DFT results

| crystal | symmetry | case | method | remark | result | experiment |
|---|---|---|---|---|---|---|
| ordered Hf0.5Zr0.5O2 | P-4m2, No. 115 | (001)-plane biaxial strain: -0.8% | DFT-PBEsol | - | volume 10.8 Å³/atom | - |
| SrMgS2 | R-3m, No. 166 | -1% uniaxial strain parallel to [11-20] | WC | - | computed smallest direct gap 2.924 eV | - |
| ordered Sc0.75Al0.25N | I4/mmm, No. 139 | - | DFT-r2SCAN | - | volume 10.8 Å³/atom | - |
| SrPt2As2 | P4/nmm, No. 129 | -0.75% uniaxial strain parallel to [100] | DFT-PBEsol | doubtful: the k-mesh, or the interpolation on it, may be too coarse | density of states within about 0.2 eV of the Fermi level 0.624 states/eV per atom | - |
| TaW2MoP4 | Cm | -0.8% biaxial strain in the (001) plane | DFT-PBEsol | - | density of states within about 0.2 eV of the Fermi level 0.419 states/eV per atom; energy relative to the unstrained cell 3.064 meV/atom; mean in-plane stress, positive in tension -4.192 GPa | - |
| ordered MgS0.5Te0.5 | P3m1, No. 156 | (11-20)-plane biaxial strain: +2% | PBE+D3(BJ) | - | computed smallest direct gap 1.315 eV | - |
| Co2HfSi2 | I4/mmm, No. 139 | (001)-plane biaxial strain: +0.8% | DFT-PBEsol | - | lattice constant a 3.728 Å; lattice constant c 9.492 Å; density 8.875 g/cm³; mean distance to the nearest neighbour 2.357 Å; shortest distance from Hf to its first shell of neighbours 2.878 Å; longest distance from Hf to its first shell of neighbours 3.018 Å | - |
| Cd2HgZnS4 | P3m1 | P3m1 order with 30% unlike pairs | DFT-PBEsol | - | formation energy -0.53 eV/atom | - |
| GaAlO3 | R3c, No. 161 | -3% uniaxial strain parallel to [0001] | GW (G0W0@PBE) | - | computed smallest direct gap 5.793 eV | GaAlO3 (alloy, R-3c): band gap = 6.45 eV (film, XPS energy-loss onset) |
| YCr5Fe7 | Imm2, No. 44 | (001)-plane biaxial strain: +2% | PET-OMat-S (machine-learned potential) | - | volume 12.8 Å³/atom | - |
| Co3Ni2Si10 | Immm, No. 71 | - | MACE-MPA-0 (machine-learned potential) | - | bulk modulus 188 GPa | - |
| Ba4HfO6 | R-3c | +1% biaxial strain in the (0001) plane | DFT-PBE | - | strain normal to the (0001) plane -0.448 % | - |